Simulation summary

## NaTiFeBiO6 (space group R3)
LDA results
total magnetic moment per atom: 0.40 μB per atom

## AgInSnSe4 (space group I-4)
r2SCAN results
density: 5.435 g/cm³
nearest-neighbor distance averaged over all atoms: 2.581 Å
unit cell dimension a: 5.939 Å
lattice parameter c: 11.39 Å
Se-site bond length averaged over the 3 nearest neighbours: 2.613 Å

## Ba2TiCuN (space group P4/mmm)
HSEsol results
average volume per atom: 25.6 A^3/atom

## Co3IrGeSi3 (space group R3)
PBEsol results
bulk modulus K: 233 GPa

## Mg5S3Se2 (space group Cm), +2.4% biaxial strain in the (001) plane
LDA results
strain energy: 4.873 meV atom⁻¹
mean biaxial stress (tension positive): 1.390 GPa

## CoPd2Al3 (space group P-3m1)
EAM (force field) results
Γ-point frequency of the computational cell's topmost phonon branch: 257.7 cm-1
mixing enthalpy with respect to Pm-3m PdAl and Pm-3m CoAl: 24.49 meV atom⁻¹

## MgLa2TiO6 (space group C2/m), -1.2% uniaxial strain along [001]
HISS results
calculated energy band gap: 5.81 eV

## LiAgGa2S4 (space group I-4)
r²SCAN+D3(BJ)-ATM results
remark: without LO-TO splitting
highest optical phonon frequency at Γ: 373 cm-1

## SiP (silicon monophosphide) (space group P-3m1), -0.5% biaxial strain in the (0001) plane
PET-OMat-S+D3(BJ) (machine-learned potential) results
strain energy: 0.521 meV atom⁻¹
mean biaxial stress (tension positive): -0.913 GPa

## Mg2Hg2SSe3 (space group P3m1)
r²SCAN+D3(BJ) results
calculated direct band gap: 0.597 eV

## MgBeZn2S4 (space group P3m1)
PBEsol results
average volume per atom: 18.7 A^3/atom

## MgCdTe2 (space group Pmn21)
PBEsol results
lowest zone-center optical phonon frequency (negative if imaginary): 29.51 cm-1
mean phonon thermal conductivity κph at a temperature of 300 K: 3.735 W m-1 K-1
direction-averaged lattice contribution to the thermal conductivity at 300 K with every element isotopically pure: 3.792 W m-1 K-1

## Hf3SiO8 (space group I-42m), on the lattice of Hf3GeO8
GLLB-SC results
calculated energy band gap: 7.53 eV

## MgZrSiO5 (space group Cc)
PBEsol results
electron band mass: 0.76 m₀

## alpha-aluminium hydride
PBEsol results
bulk modulus K: 38 GPa
experiment: bulk modulus = 40 GPa (synchrotron powder XRD under pressure)

## AgPdSn (space group Imm2)
OFR2 results
mean density of states in a window of roughly ±0.2 eV centred on EF: 0.305 states/eV per atom
average Fermi velocity: 9.865 10⁵ m/s

## MgSnPAs (space group I212121)
PET-OMAD-S (machine-learned potential) results
bulk modulus K: 53 GPa

## MgZn4S3Te2 (space group Imm2), -1% uniaxial strain along [100]
r2SCAN results
static dielectric constant κ: 9.2

## Ni6In5Sn (space group R32), +0.75% shear strain between [0001] and [1-100]
rMS-RPBEl results
mean density of states in a window of roughly ±0.4 eV centred on EF: 0.524 states/eV per atom

## Sc8Zr2ZnHg (space group I4/mmm), -2% uniaxial strain along [110]
HSE12s results
average volume per atom: 23.4 A^3/atom

## MoGe (space group Pm-3m)
PBEsol results
remark: without LO-TO splitting
highest optical phonon frequency at Γ: 205 cm-1

## MgAs2O6 (space group P-31m), -1.6% uniaxial strain along [11-20]
SevenNet-l3i5 (machine-learned potential) results
average volume per atom: 10.4 A^3/atom

## Hg4Se3Te (space group Cm)
PET-MAD-S 1.6 (machine-learned potential) results
remark: without LO-TO splitting
highest optical phonon frequency at Γ: 170 cm-1

## Hg2Cd3S5 (space group R3m), on the lattice of Hg2Zn3S5
HSEsol results
calculated direct band gap: 1.434 eV